DFT results

formula & symmetry & case & method & result & measured \\
\hline
bowieite (Rh$_{2}$S$_{3}$) & - & - & r²SCANh & enthalpy of formation -0.71 eV/atom & formation enthalpy = -262.47 kJ/mol (298 K) \\
GdAgGe & P-62m & - & LDA & unit-cell edge length a 7.003 angstrom; c lattice constant 4.167 angstrom & a = 7.165, c = 4.234 Å (diffraction) \\
olivine-type Mg$_{2}$GeSe$_{4}$ & - & r2SCAN-optimized structure & G0W0@r²SCAN & theoretical smallest direct gap 3.20 eV & band gap = 2.02 eV (orthorhombic, single crystal) \\
MgNaF$_{3}$ & #62 & - & BEEF-vdW & unit-cell edge length a 5.618 angstrom; lattice constant b 7.819 angstrom; c lattice constant 5.462 angstrom & a = 5.487, b = 7.666, c = 5.361 Å (diffraction, on the paper's own axes) \\